{"formula": "lanthanum telluride (LaTe3)", "sg": "Cmcm", "xc": "DFT-LDA", "calculated band gap Eg [eV]": 0.00, "expt.": "band gap = 0 eV (a metal, no gap)"}
{"formula": "ordered LaTa0.5Nb0.5O4", "sg": "C2", "xc": "DFT (r2SCAN)", "cell length a [Å]": 7.283, "unit cell dimension b [Å]": 11.49, "unit-cell parameter c [Å]": 5.175}